Simulation summary

We ran r²SCAN+D3(BJ) on rhombohedral ClInS in R3m, No. 160 and found that its volume per atom is 27.5 Å3/atom. We ran HISS on tetragonal Al3Cr in I4/mmm, No. 139 and found that its volume per atom is 15.4 Å3/atom. When Na2Be2PAs in P-6m2 is calculated with DFT-r2SCAN, the volume per atom is 17.8 Å3/atom. When cubic AgAsPd2 in Fm-3m, No. 225 is calculated with GAM, the volume per atom is 16.7 Å3/atom. We ran DFT-PBEsol on tetragonal BaPbO3 in I4/mcm (-1% biaxial strain in the (100) plane) and found that its volume per atom is 15.4 Å3/atom. When unstrained BaPbO3 (C2/m) is measured, the volume is 15.47 Å³/atom (diffraction). When triclinic S3SeSn2 in P-1, No. 2 (under biaxial strain of +0.8% in the (100) plane) is calculated with CHGNet 0.3.0+D3(BJ) (machine-learned potential), the volume per atom is 23.2 Å3/atom. We ran TPSS on WNb in P21/m and found that its volume per atom is 16.8 Å3/atom. When tetragonal AsTaY in I4/mmm, No. 139 (under biaxial strain of +2.25% in the (001) plane) is calculated with optB88-vdW, the volume per atom is 21.1 Å3/atom. We ran optB86b-vdW on cubic GaGe3Ni4 in Im-3m, No. 229 and found that its volume per atom is 12.7 Å3/atom. When B2 NiMn in Pm-3m (+1.5% uniaxial strain along [111]) is calculated with MEAM (force field), the volume per atom is 11.8 Å3/atom. As measured, unstrained NiMn (Pm-3m) has a volume of 13.23 Å³/atom (diffraction). We ran r²SCANh on tetragonal GdO4V in P4/nbm, No. 125 and found that its volume per atom is 12.0 Å3/atom. In the lab, GdO4V (I41/amd) shows a volume of 13.86 Å³/atom (293 K, diffraction). When CsBa2O6At in R-3 is calculated with DFT-r2SCAN, the volume per atom is 19.8 Å3/atom. When Ba2HfSe4 in I4/mmm is calculated with DFT-PBEsol, the volume per atom is 30.1 Å3/atom. We ran DFT (LDA) on hexagonal N2NbTa in P-6, No. 174 and found that its volume per atom is 11.1 Å3/atom. When cubic CaF6Pb in Fm-3m, No. 225 (pressure: 8 GPa) is calculated with SCAN+rVV10, the volume per atom is 17.9 Å3/atom. We ran DFT-PBEsol on monoclinic C2F4Lu3Y in Cm, No. 8 (remark: doubtful: two programs disagree under PBEsol) and found that its volume per atom is 16.3 Å3/atom.